{"formula": "YScTa2O8", "sg": "P2", "xc": "HSEsol", "calculated Eg (direct) [eV]": 5.769}
{"formula": "BaSrSi4", "sg": "P2/m", "xc": "DFT-LDA", "electronic density of states near the Fermi level (within about 0.2 eV) [states/eV per atom]": 0.280}
{"formula": "CuSbCl2I2", "sg": "P3m1", "case": "at 2 GPa", "xc": "PBE+D3+U", "volume [Å³ per atom]": 26.6}
{"formula": "BC2N", "sg": "P222_1", "xc": "GGA-PBEsol", "enthalpy of formation [eV atom⁻¹]": -0.25}
{"formula": "YInB2N4", "sg": "Cm", "xc": "r²SCAN", "electron band mass [m₀]": 0.46}
{"formula": "B4N3P", "sg": "P3m1", "xc": "PBE+D3(BJ)", "remark": "doubtful: the cell may not be fully relaxed", "enthalpy of formation [eV atom⁻¹]": -0.69}
{"formula": "fluorite strontium chloride", "case": "on the lattice of BaCl2", "xc": "GGA-PBEsol", "harmonic mean of the directional hole effective masses [m₀]": 1.201}
{"formula": "Y4Se3", "sg": "R-3m", "xc": "PET-OMAD-S (machine-learned potential)", "c44 [GPa]": 47.91, "polycrystalline Poisson's ratio ν (Hill average)": 0.298, "polycrystalline longitudinal sound velocity [km/s]": 4.491, "polycrystalline transverse sound velocity [km/s]": 2.408, "elastic-constant Debye temperature TD [K]": 274.4}
{"formula": "Zr4PtZn", "sg": "C2/m", "xc": "GGA-PBE", "electronic density of states near the Fermi level (within about 0.2 eV) [states/eV per atom]": 0.698}
{"formula": "B4 magnesium oxide", "case": "+2.4% uniaxial strain along [0001]", "xc": "rigid-ion Morse (force field)", "volume [Å³ per atom]": 12.1, "experiment": "unstrained MgO (Fm-3m): volume 9.34 Å³/atom (diffraction)"}
{"formula": "indium metaphosphate", "sg": "Cc", "xc": "PBE+D3(BJ)", "electron band mass [m₀]": 0.64}
{"formula": "antifluorite Rb2S", "sg": "Fm-3m", "case": "-3% biaxial strain in the (001) plane, other dimensions held", "xc": "GGA-PBE", "remark": "doubtful", "energy relative to the unstrained structure [meV/atom]": 12.34}